DFT results

r2SCAN+D3(BJ)-ATM predicts that Cu₂Ga₂Ge (P-3m1) (lattice parameters set to Rh₂Ga₂Ge values) has a density of states within about 0.2 eV of the Fermi level of 0.322 states/eV per atom. DFT (r2SCAN) gives TeO3 (P6322) (remark: doubtful: two programs disagree under PBEsol) a calculated band gap of 0.9 eV. Experiment gives TeO3 (R-3c) a band gap of 3.1 eV (reanalysis of a published diffuse reflectance spectrum). DFT (r2SCAN) predicts that NaSbSe₂ (R-3m) has a formation energy of -0.7 eV/atom. DFT (r2SCAN) predicts that Ca₃AlGa₂Si₂NbO₁₄ (C2) (ε_[100] = +1%, uniaxial) has an energy relative to the unstrained cell of 0.446 meV/atom and a uniaxial stress, positive in tension of 1.182 GPa. DFT (r2SCAN) gives Hf₃InN₄ (Pm-3m) a longitudinal speed of sound in a polycrystal of 5.768 km/s, a transverse speed of sound in a polycrystal of 3.195 km/s and an elastic Debye temperature of 463.9 K. hybrid DFT (HSE06) gives LiMoOsIn (F-43m) a density of states within about 0.2 eV of the Fermi level of 0.031 states/eV per atom, a shear modulus (Hill average) of 50.01 GPa, a Young's modulus (Hill average) of 138.1 GPa, an elastic constant C11 of 265.2 GPa, an elastic constant C12 of 156.6 GPa and an elastic constant C44 of 47.32 GPa. DFT (PBEsol) gives Mg₂ZnAs₂ (P3m1) a volume of 20 Å³/atom. DFT (r2SCAN) gives stannite-type Cu₂MgSnS₄ (remark: doubtful) a mean electronic relative permittivity of 7.729, a mean lattice thermal conductivity at 300 K of 6.099 W/(m K), a lattice thermal conductivity across the c axis at 300 K of 6.040 W/(m K), a lattice thermal conductivity along the c axis at 300 K of 6.217 W/(m K), a mean lattice thermal conductivity at 300 K with a single isotope of each element of 6.151 W/(m K) and a long-wavelength refractive index (mean over directions) of 2.780. AM05 gives ZrSn₆ (Fm-3m) (remark: doubtful: the k-mesh, or the interpolation on it, may be too coarse) a density of states within about 0.2 eV of the Fermi level of 0.687 states/eV per atom. DFT (r2SCAN) gives La₆CuNi₃ (Amm2) a density of 6.786 g/cm³, a mean distance to the nearest neighbour of 2.966 Å, a lattice constant a of 5.043 Å, a lattice constant b of 5.087 Å, a lattice constant c of 20.47 Å and a mean distance from Cu to its 8 nearest neighbours of 3.089 Å. MS-B86bl gives ReFeB2 (Amm2) a calculated band gap of 0.0 eV. DFT (r2SCAN) gives IrPdO₄ (Cmmm) (+2.25% isotropic strain within the (001) plane) (remark: without LO-TO splitting) a highest zone-center phonon of 681 cm-1. hybrid DFT (HSE06) predicts that Ga2Al3P5 (I-4m2) has a calculated band gap of 2.3 eV. DFT (PBEsol) gives CsNa₂ScP₂O₈ (P-3m1) a bulk modulus of 70 GPa. PET-MAD-S 1.6 (machine-learned potential) predicts that TiSi₂C₃ (P6₃mc) (ε_[0001] = +2%, uniaxial) has a mean lattice thermal conductivity at 300 K of 148.9 W/(m K), a lattice thermal conductivity across the c axis at 300 K of 183.6 W/(m K), a lattice thermal conductivity along the c axis at 300 K of 79.55 W/(m K) and a mean lattice thermal conductivity at 300 K with a single isotope of each element of 168.8 W/(m K). DFT (PBEsol) predicts that Ge₃SeTe₂ (P3m1) (+2.4% isotropic strain within the (0001) plane) has an energy relative to the unstrained cell of 8.898 meV/atom and a mean in-plane stress, positive in tension of 2.344 GPa. DFT (r2SCAN) predicts that Lu₂AgP₂O (C2/m) has a volume of 18 Å³/atom. DFT-LDA gives SnPt₃O₈ (C2/m) a formation energy of -1.1 eV/atom. GFN1-xTB (tight binding) predicts that Al3Ga2PAs4 (Imm2) (at 1 GPa) has a lowest optical phonon at the zone centre (negative if imaginary) of 53.48 cm⁻¹. PET-MAD-S 1.6+D3(BJ) (machine-learned potential) gives Rb₄AlGa₃Si₂Ge₂ (Imm2) (remark: without LO-TO splitting) a highest zone-center phonon of 443 cm-1. hybrid DFT (HSE06) gives ScAl₅N₆ (P31m) (lattice parameters set to GaAl₅N₆ values) a calculated band gap of 5.4 eV. hybrid DFT (HSE06) gives RbNaZn2As2 (P-3m1) a calculated smallest direct gap of 1.187 eV. DFT-LDA gives SrH₂SeS (P3m1) a volume of 21 Å³/atom. DFT (PBEsol) gives ScAlN₂ (R3m) (ε_[0001] = +2%, uniaxial) a volume of 12 Å³/atom.